Computed values

HSE06+D3(BJ) gives NbWS2Se2 (P-6m2) a formation energy of -0.93 eV/atom.

HSE06 gives MgZn4Se5 (I-4m2) (-4.5% biaxial strain in the (001) plane, other dimensions held) a calculated band gap of 2.96 eV.

rSCAN gives Zn3Sr2 (P-3m1) a DOS within ~0.2 eV of EF of 0.708 states/eV per atom.

CAM-B3LYP predicts that BaCuP (P-6m2) has a volume of 23.9 A^3/atom.

HSE06 gives SbAlNP (P2221) a calculated band gap of 0.00 eV.

HSE06 predicts that BaLaS2F (P4/nmm) (+1% biaxial strain in the (100) plane) has a calculated smallest direct gap of 1.309 eV, an E_strain of 1.627 meV per atom and an average in-plane normal stress (+ tensile, − compressive) of 0.991 GPa.

r²SCAN predicts that AlFe2Mn (Fm-3m) (remark: not the ground state) has a total magnetic moment per atom of 1.91 μB/atom. In the lab, it shows a saturation moment per atom of 0.3425 μB (2 K, spontaneous magnetization).

PBEsol+DMFT predicts that TiFe2Co2Au (Imm2) (+2% biaxial strain in the (001) plane, other dimensions held) has a largest lasting magnetic moment of any d shell in the paramagnetic regime of 1.995 μB and a maximum instantaneous local moment of a d shell of 2.450 μB.

r²SCAN predicts that Y3Ru2Ni (P4/mmm) (-1% biaxial strain in the (110) plane) has an E_strain of 2.224 meV per atom and an average in-plane normal stress (+ tensile, − compressive) of -1.886 GPa.

PBEsol predicts that Cu2SnS3 (dicopper tin trisulfide) (Imm2) ((001) biaxial strain, ε = -1%) (remark: without LO-TO splitting) has a highest phonon wavenumber at q = 0 (without LO–TO splitting) of 345 cm⁻¹.

r²SCAN gives Ta3Nb3Pt2 (Pmm2) a formation energy of -0.46 eV/atom.

HSE12s+SOC predicts that Ag3Al5 (P2/m) has a calculated band gap of 0.00 eV.